As measured, bulk Bi2Te3 (R-3m) has a smallest direct gap of 0.18 eV. HSE06 gives an ultrathin sheet of bismuth telluride (Bi2Te3) (space group R-3m, #166) (2 layers) a theoretical smallest direct gap of 0.898 eV.

Experiment gives bulk HfSe2 (1T, P-3m1) a smallest direct gap of 2.02 eV (reflectivity). HSE06@PBE gives an ultrathin sheet of 1T-hafnium diselenide (3 layers) a theoretical smallest direct gap of 2.391 eV.

HSEsol predicts that an ultrathin sheet of ordered W0.5Mo0.5O2 (space group Cm, #8) (5 layers) has a theoretical smallest direct gap of 2.200 eV.

PBE0 gives C40 tungsten disilicide a theoretical smallest direct gap of 1.756 eV.